According to DFT-HSE06, orthorhombic In3GaAl2Sb6 (Pmm2) has a m_e* of 0.05 m0.

At the DFT-HSE06 level, rhombohedral Sc6InYN8 (R3m) shows a calculated minimum direct band gap of 2.094 eV.

At the DFT-r2SCAN level, Cu2GaBS4 (I-4) shows a density of 4.289 g cm⁻³, a nearest-neighbor distance averaged over all atoms of 2.076 angstrom, a unit cell dimension a of 5.138 angstrom, a unit cell dimension c of 9.851 angstrom and a mean bond length between the Ga site and its 4 nearest neighbours of 2.286 angstrom.

At the DFT-PBEsol level, tetragonal Zr2InAl (P4/mmm) (+0.5% equibiaxial strain in (100)) shows a volume of 20.1 Å³/atom.

At the DFT-HSE06 level, Ti3NbC2 (R-3m) shows an electronic density of states near the Fermi level (within about 0.4 eV) of 0.526 states/eV per atom.

At the r²SCAN+D4 level, tetragonal Au3Cu (I4/mmm) (+2.4% equibiaxial strain in (100), other strain components zero) shows an electronic density of states near the Fermi level (within about 0.2 eV) of 0.275 states/eV per atom, an average Fermi velocity of 11.75 10⁵ m/s, a strain energy of 17.36 meV atom⁻¹ and a half-trace of the in-plane stress tensor (compression negative) of 6.760 GPa.

At the LDA+SOC level, TiTaAlC (P63mc) shows an electronic density of states near the Fermi level (within about 0.2 eV) of 0.340 states/eV per atom.

According to DFT-r2SCAN, trigonal In3Ga5P8 (P3m1) has a density of 4.384 g cm⁻³, a nearest-neighbor distance averaged over all atoms of 2.404 angstrom, a unit cell dimension a of 3.960 angstrom, a unit cell dimension c of 26.24 angstrom and a mean bond length between the P site and its 4 nearest neighbours of 2.439 angstrom.

When COS (R3m) is measured, the highest zone-centre phonon is 2004 cm⁻¹ (film, 65 K, infrared transmission at normal incidence). At the r²SCAN+D3(BJ) level, rhombohedral COS (R3m) (P = 3 GPa) (remark: without LO-TO splitting) shows a highest optical phonon frequency at Γ of 2049 cm⁻¹.

At the DFT-r2SCAN level, orthorhombic In3As2Sb (Pmn21) shows a density of 5.564 g cm⁻³, a nearest-neighbor distance averaged over all atoms of 2.673 angstrom, a unit cell dimension a of 4.424 angstrom, a lattice parameter b of 13.32 angstrom, a unit cell dimension c of 6.240 angstrom and a mean bond length between the In site and its 4 nearest neighbours of 2.713 angstrom.

At the DFT-PBEsol level, trigonal InGa3Al2N6 (P3m1) shows a m_e* of 0.20 m0.

According to GFN1-xTB (tight binding), TiS3 (Cmcm) (+1.5% biaxial strain in the (010) plane, other dimensions held) (remark: doubtful: it relaxed to a cell whose proportions differ from the given one's by over 8%) has a min. optical phonon freq. at Γ (imag. as negative) of 97.76 cm⁻¹.

At the vdW-DF3-opt2 level, Ti2Ni2InBi (I-42d) shows a volume of 17.7 Å³/atom.

At the revPBE0 level, tetragonal Cd4SSeTe2 (I-42m) shows an isotropic shear modulus μ (Hill approximation) of 15.78 GPa, a Young's modulus E in the Hill approximation of 42.24 GPa, a C11 of 57.01 GPa, a C12 of 37.44 GPa, a C13 of 37.11 GPa and a C33 of 55.58 GPa.

According to TASK, monoclinic SnPb2ZnSeTe3 (Pm) has a hole eff. mass (directional harmonic avg.) of 0.227 m0.

According to SCAN+rVV10, tetragonal MoIr2Al (P4/mmm) has an E_f of -0.80 eV/atom.